formula & space group & case & functional & remark & result & expt. \\
\hline
MoZnN₂ & P6₃mc & O interstitial defect & DFT (r2SCAN) & - & binding energy of a single interstitial O atom -0.13 eV; ΔV on adding one O atom 8.3 Å³; net cell magnetic moment change ΔM for one added O atom 0.00 Bohr magnetons & - \\
ScFeIr & Imma & - & DFT (r2SCAN) & - & shear modulus of elasticity 78 GPa; E-modulus 203 GPa & - \\
ScHf4N5 & R-3m & interstitial Cu & DFT (r2SCAN) & - & binding energy of a single interstitial Cu atom -6.76 eV; ΔV on adding one Cu atom 13.9 Å³; net cell magnetic moment change ΔM for one added Cu atom 0.00 Bohr magnetons & - \\
CoHf₂Ge₂ & C2/m & (20-1) facet & the study of adsorption in HSE06+D4 (starting from r2SCAN's structures) & - & HSE06+D4 adsorption energy of oxygen -1.82 eV & - \\
PdV₂₃Sc₄Ge₂₄ & C2 & - & DFT (r2SCAN) & - & bulk elastic modulus 138 GPa & - \\
3R-copper aluminum oxide & - & Au interstitial defect & the study of a defect (r2SCAN, against HSE06's band edges) & - & defect formation energy at mid-gap under the most favorable growth conditions 4.55 eV; interstitial E_f at EF = Eg/2 (elemental chemical potential) 4.55 eV & - \\
IrZr₃₂Te₃₁ & Cm & - & DFT (r2SCAN) & - & bulk elastic modulus 88 GPa & - \\
K2Sn2S3 & P21/c & - & r2SCAN+rVV10 & - & bulk elastic modulus 19 GPa & - \\
HfTi3N2 & Amm2 & (013) surface & r2SCAN+rVV10 & - & surface energy γ 2.6 J m⁻² & - \\
Ni₃SrGe₂ & P6₃/mmc & - & DFT (r2SCAN) & - & V/N 17 Å³ per atom & - \\
orthorhombic europium orthosilicate & - & (101) facet & DFT (r2SCAN) & - & electron work function 2.7 eV & - \\
In₅Pd₂Sr & Immm & - & DFT (r2SCAN) & - & calculated bandgap energy 0.0 eV & - \\
Pb₂K₂Te₃ & C2/c & (11-1) facet & r2SCAN+rVV10 & - & surface energy γ 0.3 J m⁻² & - \\
Cs2Zn3SnP4 & Cm & - & r2SCAN+rVV10 & - & DOS effective mass of electrons mde 0.30 m_0; density of states effective mass of holes mdh 0.78 m_0; smallest vertical gap to the next band up among states near the conduction band edge 0.92 eV; electron effective mass in the lightest direction 0.11 m_0; heaviest principal electron mass 3.11 m_0; energy separation between the CBM and the opposite-spin conduction band edge 0.00 eV & - \\
In₃AgSb₂Te₂ & P-4m2 & - & HSE06+D3 & - & V/N 33 Å³ per atom & - \\
RbFeF₄ (rubidium tetrafluoroferrate(III)) & P4/mmm & - & r2SCAN+U & - & largest atom-resolved magnetic moment 4.03 Bohr magnetons; μ_0M_s 0.00 T; E(lowest non-FM order) − E(FM) -116 meV per magnetic atom & - \\
zircon scandium vanadate & - & - & r2SCAN+rVV10 & - & energy separation to the next conduction band at the CBM 0.87 eV; smallest separation ΔE_min to the next band for near-edge hole states 0.16 eV; hole effective mass in the lightest direction 2.97 m_0; maximum eigenvalue of the hole effective-mass tensor 5.78 m_0; energy separation between the VBM and the opposite-spin valence band edge 0.00 eV; VB1–VB2 splitting at the VBM 0.26 eV & - \\
ordered Mg₀.₇₅Zn₀.₂₅S & Pmn2₁ & - & DFT (r2SCAN) & - & bulk elastic modulus 64 GPa & - \\
DyVO4 & I41/amd & - & DFT (r2SCAN) & - & ρ 5.79 g/cc; energy relative to the most stable decomposition products -203 meV/atom & - \\
CuNbO3 & C2/m & (001) surface, slab: large & the study of adsorption in HSE06+D4 (starting from r2SCAN's structures) & - & HSE06+D4 adsorption energy of hydrogen -0.08 eV & - \\
Zn₂GeSe₄ & I-42m & - & HSE06+D3 & - & calculated bandgap energy 2.6 eV & - \\
Ru₃CeB₂ & P6/mmm & (20-21) facet & DFT (r2SCAN) & - & electron work function 3.7 eV & - \\
AuAsO₄ & C2/c & - & DFT (r2SCAN) & - & ρ 6.06 g/cc; energy relative to the most stable decomposition products -45 meV/atom; E_coh per atom 3.75 eV/atom & - \\
Pd6Ag5Sb & Pmmm & (113) surface & DFT (r2SCAN) & - & electron work function 4.7 eV & - \\
Ni₃Zr₂Si & P6₃/mmc & (10-10) facet & DFT (r2SCAN) & on (10−10), nearest to Ni and Zr & ΔE‡_diss(H₂O*, r²SCAN) 0.11 eV; r2SCAN energy of H₂O fragments coadsorbed on neighboring sites -2.96 eV; transition-state energy ETS for dissociative adsorption of H₂O (r²SCAN) -1.045 eV & - \\
Al72O71N24S & Cm & - & DFT (r2SCAN) & - & E_form -2.8 eV/atom & - \\
Zr2PtAl3 & R-3m & (21-31) surface & DFT (r2SCAN) & - & electron work function 3.9 eV & - \\
V₃Ti₄ & P2₁/m & - & DFT (PBEsol) & - & E_form 0.1 eV/atom & - \\
TiIn₃₁O₃₂ & I4mm & - & DFT (r2SCAN) & - & net magnetization 0.0 μ_B/atom & - \\
La2(CN2)NCl & Cmmm & - & r2SCAN+rVV10 & - & bulk elastic modulus 81 GPa & - \\
Pt2Al & Pmma & - & DFT (r2SCAN) & - & E_form -0.9 eV/atom & formation enthalpy -264 kJ/mol (quoted from the de Boer 1988 and Pretorius 1991 compilations) \\
BaNiO2 & Cmcm & - & r2SCAN+U (on a learned potential's structures, which DFT didn't relax again where its forces were small, with any size correction from that potential's own relaxations) & here with no correction for the supercell's size & migration energy Em of Cu_i along the easiest route 0.522 eV & - \\